Calculated properties

- silver iridium oxide (Ag4IrO4) in No. 87: r2SCAN meta-GGA calculated band gap 0.5 eV
- LiGe in I41/a: DFT (PBE) density 3.78 g/cm³, signed distance to the hull of all other phases (positive above) -30 meV/atom, cohesive energy (E_coh) 2.96 eV per atom, electronic DOS g(EF) 0.12 per eV per atom; vs observed: density 3.75 g/cm³
- cesium gold iodide (Cs2AuI7) in No. 139: r²SCAN+rVV10 heat of formation -0.8 eV per atom
- LiCo7 intermetallic in No. 229: r2SCAN meta-GGA total magnetic moment per atom 1.6 μB/atom
- Cu2ZrTe3 in C2/m: HSE06 hybrid DFT calculated band gap 0.4 eV
- V2WRu intermetallic in No. 225: r2SCAN meta-GGA atomic volume 14 Å3/atom
- Na2Mg2TeO6 in No. 20: HSE06 hybrid DFT calculated band gap 4.9 eV
- Ge5As2Te8 in P-3m1: HSE06 hybrid DFT calculated band gap 0.2 eV
- CoMn2O4 in Imma: r²SCAN+U+rVV10 density 5.17 g/cm³, signed distance to the hull of all other phases (positive above) 42 meV/atom
- rubidium lutetium hafnium oxide (RbLuHfO4) in No. 14: HSEsol heat of formation -3.2 eV per atom
- Cs2CdO2 in I4/mmm: HSE06 hybrid DFT calculated band gap 3.0 eV
- GdIr intermetallic in No. 63: r2SCAN meta-GGA bulk elastic modulus 107 GPa
- barium thorium phosphide (Ba2ThP2) in No. 166: PBEsol with the coupling to phonons γ 7.78 mJ/(mol K²)
- Cs2SiSe3 in No. 12: DFT (PBE) atomic volume 40 Å3/atom
- AgInSi2As4 in I-4: r²SCAN+rVV10 heat of formation -0.1 eV per atom
- NbTeSCl2 in No. 8: r2SCAN meta-GGA heat of formation -1.1 eV per atom
- C15 EuIr2: r2SCAN meta-GGA atomic volume 18 Å3/atom
- Ga(OH)F2 in P1: r²SCAN+rVV10 density 4.45 g/cm³, signed distance to the hull of all other phases (positive above) 19 meV/atom, cohesive energy (E_coh) 4.26 eV per atom
- Sc2InGa in Pmmm: r2SCAN meta-GGA heat of formation -0.6 eV per atom
- delafossite copper(I) chromite: r2SCAN meta-GGA atomic volume 11 Å3/atom; vs observed: volume 10.91 Å³/atom (diffraction)
- gadolinium lutetium oxide (GdLuO3) in No. 8: r2SCAN meta-GGA (remark: the magnetic order is undecided) total magnetic moment per atom 0.5 μB/atom
- SrMgTl intermetallic in No. 44: r2SCAN meta-GGA density 5.71 g/cm³, cohesive energy (E_coh) 2.21 eV per atom, electronic DOS g(EF) 0.40 per eV per atom
- rubidium platinum phosphide (RbPt4P) in No. 123: r2SCAN meta-GGA total magnetic moment per atom 0.0 μB/atom
- strontium silver tin selenide (SrAg2SnSe4) in No. 23, element: Sr: a learned potential, harmonic, on a structure that the potential relaxed and DFT didn't MLIP-predicted lowest ω_opt(Γ) (< 0 if imaginary) 35 1/cm, MLIP highest zone-center phonon frequency without the non-analytical correction 248 1/cm, lowest phonon frequency at cell-doubling wavevectors from a machine-learning potential (negative if imaginary) 25 1/cm, largest imaginary phonon frequency from a machine-learning potential (given as negative, 0 if none) 0 1/cm, phonon ω_max (MLIP) 260 1/cm, average phonon frequency from a machine-learning interatomic potential 115 1/cm